Simulation summary

Compound  Space group  Functional  Volume [Å³ per atom]  measured
NaInTe2  P-4m2  r2SCAN  38.2  NaInTe2 (I4/mcm): volume 31.53 Å³/atom (diffraction)
SrNiGa3  No. 107  LDA  18.1  -